First-principles data

Hf2V2TiN5 [Immm] was studied in PET-OMat-S (machine-learned potential), where its shear modulus (Hill average) equals 134.7 GPa, its Young's modulus (Hill average) equals 340.0 GPa, its highest zone-centre vibration of the computed cell equals 588.5 cm⁻¹, its Poisson's ratio (Hill average) equals 0.263, its longitudinal speed of sound in a polycrystal equals 6.706 km/s and its transverse speed of sound in a polycrystal equals 3.805 km/s.

Within DFT-PBE, the point defect Pb_Ti (site 2 of 4) in Ti6CN5 [P2/m] (1 out of 12) is found to have a density of states within about 0.4 eV of the Fermi level of 0.415 states/eV per atom.

Within DFT-r2SCAN, lithium bisulfide [Pmc21] is found to have a lattice constant a of 6.081 Å, a lattice constant b of 3.921 Å and a lattice constant c of 7.834 Å. Experiment gives it a = 6.149, b = 3.938, c = 7.834 Å (diffraction, on the paper's own axes).

VW2Ge2Si4 [Fmmm] was studied in PET-MAD-S 1.6 (machine-learned potential), where its shear modulus (Hill average) equals 155.7 GPa, its Young's modulus (Hill average) equals 364.2 GPa, its Poisson's ratio (Hill average) equals 0.169, its longitudinal speed of sound in a polycrystal equals 6.542 km/s, its transverse speed of sound in a polycrystal equals 4.128 km/s and its elastic Debye temperature equals 565.9 K.

The point defect N_C (site 2 of 2) in Zr3Ta3Al2C4 [P-3m1] (dopant: N, 25%) was studied in DFT-r2SCAN, where its density of states within about 0.4 eV of the Fermi level equals 0.318 states/eV per atom.

Within DFT-r2SCAN, a neutral Ti vacancy (site 1 of 5) in La4Ti5Te3O24 [P1] (36-atom cell) is found to have a net spin moment of the cell of 2 μB and a largest spin moment on one atom of 0.722 μB.

A (010) slab of ordered Hf0.5Ti0.5S2 [Cmmm] (4.2 Å thin film) was studied in DFT-r2SCAN, where its work function equals 6.09 eV.

A (001) slab of ordered Zr0.2Ti0.8N [I4/m] (6.5 Å thin film) was studied in DFT-PBEsol, where its density of states within about 0.2 eV of the Fermi level equals 0.456 states/eV per atom.

A two-dimensional crystal of ordered GaTe0.5Se0.5 [P3m1] (1L nanosheet) was studied in PBE+D3(BJ), where its theoretical smallest direct gap equals 1.276 eV. Experiment gives GaTe0.5Se0.5 (alloy, monoclinic, C2/m) a band gap of 1.8 eV (nanostructure, photoluminescence).

Within DFT-PBEsol, a (10-10) slab of wurtzite indium monoarsenide (14.9 Å thin film) is found to have an electron affinity of 4.46 eV. Experimentally, InAs (F-43m) has an electron affinity of 4.9 eV (300 K).

Within DFT-r2SCAN, a (100) slab of stannite copper cadmium germanium selenide (14.3 Å thin film) (remark: doubtful: it includes the strain energy of another functional's geometry) is found to have a surface energy of 0.72 J/m².

beta-carborundum was studied in DFT-PBEsol, where its lattice constant a equals 4.359 Å, its density equals 3.215 g/cm³, its mean distance to the nearest neighbour equals 1.888 Å and its mean distance from C to its 4 nearest neighbours equals 1.888 Å. Experiment gives SiC (F-43m) a = 4.348 Å (β (sphalerite), 298 K) and a density of 3.21 g/cm³ (3C).

Within MACE-MPA-0 (machine-learned potential), zirconium(III) nitride [P63/mmc] is found to have a volume of 12.3 Å³ per atom. In experiments on ZrN (Fm-3m), the volume is 11.99 Å³/atom (diffraction).

Within DFT-PBEsol, GeHfSn2Si2N8 [Pm] is found to have a mean distance from Sn to its 4 nearest neighbours of 2.024 Å and a mean distance from Hf to its 4 nearest neighbours of 2.024 Å.

Within DFT (LDA), Pt6Li3Pd [Pm] (remark: doubtful: it includes the strain energy of another functional's geometry) is found to have an energy of mixing from Pt3Pd2 and Pt3Li2 in the R-3m structure of -9.475 meV/atom.

Within DFT-PBEsol, the point defect V_Al⁰ (next to 1 As and 3 P) in ordered AlP0.5As0.5 [R3m] (28-atom supercell) is found to have a mean outward shift of the defect site's first shell of neighbours of -0.117 Å and a largest shift of a host atom of 0.296 Å.

Se substituting for Cl in H12CrN4Cl2I [C2/m] (1 in 4) was studied in DFT-PBEsol, where its net spin moment of the cell equals 5 μB and its largest spin moment on one atom equals 2.839 μB.

Within RPBE, a slab cut parallel to the (0001) plane of zinc metal (approximately 7 Å thick) is found to have a density of states within about 0.2 eV of the Fermi level of 0.217 states/eV per atom.

NdOI [P4/nmm] was studied in LDA (VWN), where its net moment equals 1.00 μB per atom.

ordered Co2Si0.5Ge0.5 [P21/m] was studied in DFT-PBEsol, where its lattice constant a equals 4.880 Å, its lattice constant b equals 3.713 Å, its lattice constant c equals 7.063 Å, its density equals 8.731 g/cm³, its mean distance to the nearest neighbour equals 2.310 Å and its β of the conventional cell equals 90.24 °.

A slab cut parallel to the (110) plane of tungsten silicide (approximately 11 Å thick) was studied in DFT-PBEsol, where its density of states within about 0.2 eV of the Fermi level equals 0.474 states/eV per atom.

NbMoN2 [P-6m2] was studied in DFT-PBE, where its density of states within about 0.2 eV of the Fermi level equals 0.481 states/eV per atom, its mean Fermi velocity equals 3.728 10⁵ m/s, its shear modulus (Hill average) equals 140.0 GPa, its Young's modulus (Hill average) equals 367.4 GPa, its elastic constant C11 equals 562.1 GPa and its elastic constant C12 equals 220.1 GPa.

The point defect Cd_Bi in ScBiO2Te [I4mm] (1 out of 5) was studied in PET-OMat-S (machine-learned potential), where its substitution energy equals 0.12 eV.

A neutral Rb interstitial in Rb4GaVF12 [P-3m1] (36-atom cell) was studied in DFT-PBEsol, where its net spin moment of the cell equals 1 μB and its largest spin moment on one atom equals 0.571 μB.